First-principles data

PBE+U predicts that Mn₇SrO₁₂ in #204 has a ΔHf of -2.14 eV atom⁻¹.

MACE-MPA-0 (machine-learned potential) predicts that cubic lanthanum aluminium oxide in #221 ([110] axis strained uniaxially by +1.5%) has a strain energy per atom of 2.425 meV/atom and a uniaxial normal stress (compression negative) of 4.632 GPa.

r²SCAN gives Sr2HfTiO6 in P4/mmm (remark: doubtful) a ΔHf of -3.59 eV atom⁻¹.

GGA-PBE predicts that MoVS₄ in #187 (in the TaMoS₄ lattice) has an average DOS within approximately ±0.2 eV of the Fermi level of 0.252 states/eV per atom, a spin polarisation in the vicinity of the Fermi level of -52.44 % and a max. atomic spin moment ms of 0.988 Bohr magnetons.

PET-OMat-S+D3(BJ) (machine-learned potential) predicts that ordered Hf₀.₅Zr₀.₅S₂ in #12 (-1% biaxial strain parallel to (100)) has a mean atomic volume of 21.3 Å³ per atom.

MACE-MPA-0 (machine-learned potential) predicts that Rb3Cl2Br in P-6m2 (+2.4% uniaxial strain along [0001]) has a strain energy per atom of 2.021 meV/atom and a uniaxial normal stress (compression negative) of 0.700 GPa.

GGA-PBE predicts that Cd₂RbBO₃F₂ in #155 has a me* of 0.56 m0.

GGA-PBE gives Zn₂Hg₂CdS₅ in #44 (+0.75% biaxial strain parallel to (010)) a me* of 0.08 m0.

HSE gives a 2D sheet of BiSbSe₂Te a calculated direct band gap of 1.655 eV.

PBE+D3(BJ) predicts that ordered Zr₀.₅Ti₀.₅Se₂ in #10 (+1.5% biaxial strain parallel to (100)) has an average DOS within approximately ±0.2 eV of the Fermi level of 0.196 states/eV per atom, a strain energy per atom of 3.688 meV/atom and a mean in-plane stress σ∥ (positive = tensile) of 1.838 GPa.

GFN1-xTB (tight binding) predicts that zincblende Si₀.₅Ge₀.₅ has a bulk modulus B of 76 GPa.

GFN1-xTB (tight binding) gives Al2GaP2As in P3m1 (-1.5% biaxial strain in the (10-10) plane) a mean atomic volume of 21.5 Å³ per atom.

MACE-MPA-0 (machine-learned potential) predicts that LiAgTe in F-43m has a GH of 13.25 GPa, a Hill Young's modulus EH of 35.43 GPa, an elastic stiffness constant C11 of 47.73 GPa, an elastic stiffness constant C12 of 30.56 GPa, an elastic stiffness constant C44 of 17.71 GPa and a Voigt-Reuss-Hill Poisson ratio ν_VRH of 0.337.

GGA-PBEsol gives Cs4Si3Te3 in Fmm2 an average DOS within approximately ±0.2 eV of the Fermi level of 0.300 states/eV per atom.

GGA-PBEsol gives a sheet of SnPtSe4 an ionization potential (IP) of 5.44 eV.

CHGNet 0.3.0+D3(BJ) (machine-learned potential) gives Ni₂Cs₂Cl₃I₃ in #8 ([001] axis strained uniaxially by +0.5%) (remark: doubtful) a strain energy per atom of 0.059 meV/atom and a uniaxial normal stress (compression negative) of 0.121 GPa.

PBE+D3(BJ) gives SnMo₃S₅Se₃ in #156 a ΔHf of -0.63 eV atom⁻¹.

PET-OMAD-S (machine-learned potential) gives ScYSi₂O₇ in #5 (+1.6% biaxial strain parallel to (100)) a strain energy per atom of 3.782 meV/atom and a mean in-plane stress σ∥ (positive = tensile) of 3.102 GPa.

PBE+D3(BJ) gives NiSbTe₄ in #10 (+1.6% biaxial strain parallel to (010)) a mean atomic volume of 26.4 Å³ per atom.

TPSS gives titanium in #225 an average DOS within approximately ±0.4 eV of the Fermi level of 1.652 states/eV per atom.

PBE+D3(BJ) predicts that 2H-stannic sulfide ([11̄00] axis strained uniaxially by +1%) has a calculated direct band gap of 1.635 eV. Experimentally, unstrained SnS2 (P-3m1) has a smallest direct gap of 2.88 eV (optical measurement).

GGA-PBE predicts that Sn₂Ni₃Sb₂ in #12 has a mean atomic volume of 18.7 Å³ per atom.

PBE+D3(BJ) predicts that TiMo2VTe8 in Pm (-1.2% biaxial strain in the (001) plane) has a mean atomic volume of 23.6 Å³ per atom.

GGA-PBE gives Fe₃V₇B₈ in #191 a max. atomic spin moment ms of 1.610 Bohr magnetons.

GGA-PBEsol gives La3FeAl2O9 in Cmmm (+1.5% biaxial strain in the (001) plane) (remark: doubtful) a net magnetization of 0.27 Bohr magnetons per atom.

PBE0@PBE predicts that GeSiO4 in Cmmm (+3% biaxial strain in the (001) plane) has a calculated electronic band gap of 5.43 eV.

r²SCAN+D3(BJ) predicts that ordered MoSe₀.₇₅S₁.₂₅ in #8 (-3.6% biaxial strain parallel to (100)) has an a-axis length of 26.18 Å, a unit cell dimension b of 3.102 Å, a c-axis length of 5.365 Å, a ρ_calc of 6.072 g/cm3, a mean nearest-neighbour (NN) spacing of 2.406 Å and a minimum distance from Mo to its nearest neighbors of 2.369 Å.

GGA-PBE predicts that CuTi in #129 (-4.5% biaxial strain parallel to (001)) has an average DOS within approximately ±0.2 eV of the Fermi level of 0.599 states/eV per atom, a mean magnitude of the group velocity on the Fermi surface of 4.080 10⁵ m/s, a strain energy per atom of 27.16 meV/atom and a mean in-plane stress σ∥ (positive = tensile) of -5.655 GPa.

r²SCAN predicts that VLiCs₂O₄ in #36 (+2% biaxial strain parallel to (001)) has a calculated direct band gap of 4.544 eV.

PET-MAD-S 1.6 (machine-learned potential) gives Al₂Sc₃InN₆ in #8 a mean atomic volume of 12.3 Å³ per atom.

GGA-PBE predicts that Ga₄PAsSb₂ in #8 (-3% biaxial strain parallel to (001), zero out-of-plane strain) has a strain energy per atom of 21.04 meV/atom and a mean in-plane stress σ∥ (positive = tensile) of -4.514 GPa.

GGA-PBE predicts that MoNbTe₃ in #11 has a ρ_calc of 7.923 g/cm3, a mean nearest-neighbour (NN) spacing of 2.723 Å, an a-axis length of 7.061 Å, a unit cell dimension b of 3.609 Å, a c-axis length of 9.754 Å and an angle β between the conventional lattice vectors a and c of 105.4 °.